| Formula | Symmetry | System | Method | Remark | Result | experiment |
|---|---|---|---|---|---|---|
| In₄Ga₄As₃P₅ | Amm2, no. 38 | - | PET-OMAD-S+D3(BJ) (machine-learned potential) | - | polycrystalline longitudinal elastic wave velocity v_l 4.770 km/s; transverse wave speed c_T in a polycrystalline solid 2.573 km/s; θ_D from elastic constants 300.9 K | - |
| Cu3Au-type Ag₃In | - | neutral vacancy on the In sublattice (V_In), 32-site supercell | LAK | doubtful: the k-mesh, or the interpolation on it, may be too coarse | DOS within ~0.4 eV of E_F 0.267 states/eV per atom | - |
| AgCuAs₂S₂ (100) | Pmn2₁, no. 31 | 5.8 Å thick | PBE+D3 | doubtful: it includes the strain energy of another functional's geometry | surface energy γ 0.55 J/m^2 | - |
| beta-Si3N4 | P63/m | Al substituting for Si, 16.7% Al | HSE06+D3(BJ) | doubtful | cell spin magnetic moment 0.994 Bohr magnetons | - |
| GeSiN2O | P21 | - | DFT (PBEsol) | - | average volume per atom 13.0 Å^3/atom | - |
| KNa4Cl5 | C2/m | Li substituting for Na (site 1 of 2), 1 in 12 | SCAN | doubtful: it includes the strain energy of another functional's geometry | substitution energy 0.16 eV | - |
| AgPb (110) | Pm3̄m, no. 221 | 10.3 Å thick | EAM (force field) | - | surface energy γ 0.52 J/m^2 | - |
| 3R-WS₂ | R3m, no. 160 | atomically thin sheet, N = 3 layers | DFT-LDA | doubtful | ionization potential 5.25 eV | WS2 (R3m): ionisation energy = 5.74 eV (film, 1 layer) |
| Al2AsSb | P3m1 | (11-20) surface, 8.4 Å film | DFT (PBEsol) | - | mean nearest-neighbor separation 2.491 Å; extent of the slab's atomic coordinates along the surface normal 7.226 Å; shortest nearest-neighbor distance 2.419 Å | - |
| In₂GaAs₃ (100) | I4̄m2, no. 119 | 8.4 Å thick | SCAN | - | ionization potential 5.05 eV | - |
| MgInPO₅ | P2₁/c, no. 14 | - | MACE-MPA-0 (machine-learned potential) | - | arithmetic mean of the Voigt and Reuss shear moduli 22.01 GPa; aggregate Young's modulus Y (VRH) 58.75 GPa; Γ-point frequency of the computational cell's topmost phonon branch 1039 cm⁻¹; Poisson's ratio (Voigt–Reuss–Hill average) 0.335; polycrystalline longitudinal elastic wave velocity v_l 4.769 km/s; transverse wave speed c_T in a polycrystalline solid 2.378 km/s | - |
| fcc Pt | - | - | DFT (PBE) | - | bulk modulus 250 GPa | bulk modulus = 278.3 GPa (298 K, isothermal) |
| Pb₃S₂Se | I4/mmm, no. 139 | neutral interstitial Cu (Cuᵢ), pure-element reservoirs, 30-atom supercell | DFT (PBE) | doubtful | formation enthalpy 0.86 eV | - |
| WIrO₄ (100) | Cmmm, no. 65 | 9.8 Å thick | DFT (PBEsol) | - | DOS within ~0.2 eV of E_F 0.585 states/eV per atom | - |
| Si₂CN₄ (100) | Aea2, no. 41 | 8.3 Å thick | PBE+D3 | - | ionization potential 6.70 eV | - |
| CuGaSSe (010) | Cc, no. 9 | 11.7 Å thick | DFT-LDA | - | ionization potential 5.34 eV | - |
| TaPt3 | Pmmn | Zn substituting for Pt (site 2 of 2), 8.33% Zn | DFT (r2SCAN) | - | DOS within ~0.4 eV of E_F 0.411 states/eV per atom | - |
| TiWV₂Ge₈ | C222, no. 21 | - | DFT (PBE) | - | average volume per atom 15.4 Å^3/atom | - |
| L11 NiCu | R-3m | (11-20) surface, 5.0 Å film | SevenNet-0 (machine-learned potential) | - | surface energy γ 1.77 J/m^2 | - |
| Mg₃CuAg₄ | C222, no. 21 | - | DFT-LDA | - | heat of formation -0.16 eV/atom | - |
| YInSSe₂ | R3m, no. 160 | atomically thin sheet, N = 3 layers | DFT-LDA | doubtful | ionization potential 7.09 eV | - |
| LiMgCo₁₂P₈ | P6̄m2, no. 187 | - | DFT (PBE) | - | DOS within ~0.4 eV of E_F 0.593 states/eV per atom; energy of mixing ΔE_mix (reference states: MgCo₆P₄ and LiCo₆P₄, both in space group P6̄m2) -1.295 meV atom⁻¹ | - |
| Cd₂Hg₂Zn₄P₄Br₃Cl | Fmm2, no. 42 | - | DFT (PBEsol) | - | crystal density 5.259 g cm⁻³; mean nearest-neighbor separation 2.420 Å; unit-cell edge length a 8.159 Å; length of lattice vector b 17.37 Å; cell length c 11.46 Å; mean Br–neighbor distance (2 nearest neighbors) 2.649 Å | - |
| Cd5SSe2Te2 | R3m | - | DFT (PBE) | - | average volume per atom 31.6 Å^3/atom | - |
| Mn₂AlAs | P2₁, no. 4 | - | DFT (PBE) | - | DOS within ~0.2 eV of E_F 0.573 states/eV per atom; spin polarisation in the vicinity of the Fermi level -25.61 %; max. atomic spin moment m_s 2.146 Bohr magnetons | - |
| TaSiC₂ | R3m, no. 160 | - | DFT (PBE) | - | heat of formation 0.06 eV/atom | - |
| TiMo₃N₂ | Imm2, no. 44 | - | r²SCAN+rVV10 | - | DOS within ~0.4 eV of E_F 0.437 states/eV per atom | - |
| HfTiN | Pmn21 | (110) surface, 8.0 Å film | DFT (PBE) | doubtful: it includes the strain energy of another functional's geometry | surface energy γ 2.40 J/m^2 | - |
| 2H-NbS2 | P63/mmc | - | rev-vdW-DF2 | doubtful | DOS within ~0.4 eV of E_F 0.690 states/eV per atom | - |
| θ-Al₂Cu (100) | I4/mcm, no. 140 | 15.2 Å thick | DFT-LDA | - | calculated E_gap 0.00 eV | bulk Al2Cu (Al2Cu type, I4/mcm): band gap = 0 eV (a metal, no gap) |
| MgSiN₂ (112̄0) | R3m, no. 160 | 4.6 Å thick | PBE+D3(BJ) | doubtful: it includes the strain energy of another functional's geometry | surface energy γ 1.64 J/m^2 | - |
| Si₃GeO₈ | P3m1, no. 156 | - | rigid-ion Morse (force field) | - | average volume per atom 17.9 Å^3/atom | - |